Calculations on W₃VS₇Se in P3m1 (+2% biaxial strain parallel to (0001)) with PBE yield an electronic DOS in a window of about ±0.4 eV centered on the Fermi energy of 0.160 states/eV per atom, a spin polarisation near the Fermi level of -31.58 % and a maximum atom-resolved spin moment of 0.989 μ_B.
Calculations on BaSrTi2O6 in Pm (+2.4% biaxial strain in the (100) plane) with HSEsol yield a theoretical direct gap E_g,dir of 3.716 eV. Experimentally, BaSrTi2O6 (alloy, Pm-3m) has a smallest direct gap of 3.96 eV (film, optical transmittance).
With PET-OMat-S (machine-learned potential), we obtain for the thorium antimonide ThSb₂ in P4/nmm (biaxially strained by +1.5% in the (110) plane, cell otherwise fixed) an E_strained − E_unstrained of 6.880 meV per atom and an average in-plane stress (tensile positive) of 2.401 GPa.
Calculations on HgGeSe₂ in Pmn2₁ (+2.4% biaxial strain parallel to (001)) with GW (G0W0 from PBE) yield a theoretical direct gap E_g,dir of 0.831 eV.
With PBE, we obtain for NaLaSn2O6 in P4/mmm (at 12 GPa) a theoretical direct gap E_g,dir of 2.762 eV.
Calculations on the magnesium cadmium sulfide Mg₅Cd₃S₈ in P222 (-0.5% [100] uniaxial strain) with PBEsol yield a theoretical direct gap E_g,dir of 2.305 eV.
Calculations on Na₂H₂AsCl in Pm (fixed Na₂H₂PCl cell) with PBE yield an average nearest-neighbor distance ⟨d_NN⟩ of 2.161 Å and a mean first-shell distance ⟨R⟩ for the As site of 1.565 Å.
Calculations on the sodium nickel titanium oxide Na₂NiTiO₄ in P2/m (-0.75% biaxial strain parallel to (100)) with RPBE+U yield a maximum atom-resolved spin moment of 1.794 μ_B.